Calculated properties

U9B2N9 in Cmmm, pH: 7
functional: a Pourbaix diagram (r²SCAN, with tabulated energies of ions and oxides)
Pourbaix decomposition energy at pH 7 and 0 V: 2.04 eV per atom
dissolved plus gaseous atom fraction on an O- and H-free basis (pH = 7, E = 0 V): 55 %
PBR based on oxygen-containing solid products (pH 7, 0 V): 1.3